formula & space group & system & method & remark & result & lab value \\
\hline
Ba3Sr4O7 & Immm & -3.6% uniaxial strain along [001] & PBEsol & - & atomic volume 18.2 Å^3/atom & - \\
Sr2AsBr & R-3m & - & TPSS & - & atomic volume 33.7 Å^3/atom & - \\
La2LuScO6 & P2_1/c & - & PBEsol & - & ε(0) 31.6 & - \\
C40 VSi2 & P6_222 & - & rMS-RPBEl & - & enthalpy of formation -0.47 eV/atom & formation enthalpy = -0.43364 eV/atom (298 K) \\
Hf4PdPt3Ge4 & P-43m & on the lattice of Ti4PdPt3Ge4 & HSE06 & - & theoretical energy gap 1.37 eV & - \\
Ti2TaC3 & Immm & - & r2SCAN+SOC & - & enthalpy of formation -1.01 eV/atom & - \\
rutile-type ZrO2 & P4_2/mnm & at 4 GPa & rigid-ion Morse (force field) & - & softest optical mode frequency at q = 0 (negative if unstable) 128.6 cm-1 & - \\
Sn5Ge3Si2 & R3m & - & r2SCAN+rVV10 & doubtful: it includes the strain energy of another functional's geometry & enthalpy of formation 0.16 eV/atom & - \\
Y4In3GaSe2 & Pm & - & HSE06 & - & theoretical energy gap 0.00 eV & - \\
Cu3P & P6_322 & - & PBEsol & without LO-TO splitting & highest Γ-point phonon frequency 358 cm-1 & - \\
VPd2Ni & P4/mmm & - & HSE06 & - & bulk modulus 196 GPa & - \\
LiNb3O8 & C2/c & - & MACE-MPA-0 (machine-learned potential) & - & softest optical mode frequency at q = 0 (negative if unstable) 61.79 cm-1 & - \\
ZnSiAs2 & R3m & at 3 GPa & HSE06 & without LO-TO splitting & highest Γ-point phonon frequency 471 cm-1 & - \\
Cd3HgZn3Te7 & R3m & - & Stillinger-Weber (force field) & - & atomic volume 31.4 Å^3/atom & - \\
Zn3SnTe4 & I-42m & - & PET-OMat-S (machine-learned potential) & doubtful: the cell is unstable against strain in DFT & C11 47.90 GPa; C12 32.45 GPa; C13 30.99 GPa; C33 46.41 GPa; C44 -5.97 GPa & - \\
KCd2InSe4 & I-42m & - & HSE06 & doubtful: it relaxed to a cell whose proportions differ from the given one's by over 8% & conduction-band effective mass 0.16 m_e & - \\
Li2TlSb & Fm-3m & - & r2SCANh & - & theoretical direct band gap 0.815 eV & - \\
Mg4LaY & F-43m & - & WC & - & enthalpy of formation -0.10 eV/atom & - \\
Ba2ZnTe2F2 & P-4m2 & +1.12% shear strain between [001] and [100] & PBEsol & - & E(ε) − E(0) 0.308 meV atom⁻¹; shear stress component 0.342 GPa & - \\
CaSn2Ge2 & C2/m & - & HSE06 & - & theoretical energy gap 0.00 eV & - \\
SrMgBiH & P4/nmm & - & WC & - & theoretical direct band gap 0.951 eV & - \\
α-Sr2VO4 & I4/mmm & - & PBEsol & - & atomic volume 12.8 Å^3/atom & volume = 13.22 Å³/atom (diffraction) \\
SrMgAuGe2 & I-4m2 & - & r2SCAN & - & atomic volume 21.7 Å^3/atom & - \\
HfZr3P4 & Pm-3m & - & HSE06 & - & mean density of states in a window of roughly ±0.2 eV centred on EF 0.399 states/eV per atom & - \\